{"compound": "Co3Sn2S2", "space_group": "R-3m", "system": "spins alternating (0001) planes", "method": "GGA-PBE", "volume [Å3/atom]": 15.8, "measured": "Co3Sn2S2 (R-3m): volume 15.54 Å³/atom (diffraction)"}
{"compound": "N4Nb3Ta", "space_group": "P3m1, #156", "method": "MACE-MPA-0 (machine-learned potential)", "remark": "without LO-TO splitting", "maximum zone-center phonon frequency (no LO-TO splitting) [1/cm]": 521}